Simulation summary

1. TiS2 (P-3m1), -2.4% uniaxial strain along [1-100]: LDA DOS within ~0.2 eV of EF 0.219 states/eV per atom, average vF 4.233 10⁵ m/s, energy relative to the unstrained structure 5.115 meV atom⁻¹, tension-positive uniaxial stress -3.897 GPa
2. ZrWN2 (P3m1), on the lattice of TiWN2: PBE DOS within ~0.2 eV of EF 0.290 states/eV per atom
3. Zr6Al2CO (C2/m): PBEsol DOS within ~0.2 eV of EF 0.634 states/eV per atom
4. Mn3Ga (Pm-3n), +1% uniaxial strain along [111], other dimensions held: PBEsol DOS within ~0.2 eV of EF 1.440 states/eV per atom, spin polarization near the Fermi level 33.84 %, maximum local spin moment 0.328 μ_B, energy relative to the unstrained structure 1.063 meV atom⁻¹, tension-positive uniaxial stress 3.295 GPa [expt.: unstrained Mn3Ga (I4/mmm): ordered moment 3 μB (powder, for Mn, neutron diffraction)]
5. HfN (P6_3/mmc), +3% biaxial strain in the (0001) plane: PBEsol (remark: doubtful: the k-mesh, or the interpolation on it, may be too coarse) DOS within ~0.2 eV of EF 0.244 states/eV per atom, average vF 5.156 10⁵ m/s
6. ZrTiSi2 (P21/m), -1% biaxial strain in the (100) plane: PBE DOS within ~0.2 eV of EF 0.314 states/eV per atom, energy relative to the unstrained structure 3.312 meV atom⁻¹, average in-plane stress (tensile positive) -3.152 GPa
7. ZrS2 (P-3m1), on the lattice of TiS2: vdW-DF-cx DOS within ~0.2 eV of EF 0.119 states/eV per atom
8. SbTaBi2I2 (P-6m2): LDA DOS within ~0.2 eV of EF 0.711 states/eV per atom
9. AgAlTe2 (P-3m1), +3% biaxial strain in the (0001) plane, other dimensions held: rSCAN (remark: doubtful) DOS within ~0.2 eV of EF 0.083 states/eV per atom
10. NbO2 (P6_3/mmc): PBE+D3(BJ) DOS within ~0.2 eV of EF 0.775 states/eV per atom
11. CoAl2Ni (Cm): optB88-vdW DOS within ~0.2 eV of EF 0.518 states/eV per atom, average vF 3.351 10⁵ m/s
12. Ga (I-43d): PBE DOS within ~0.2 eV of EF 0.407 states/eV per atom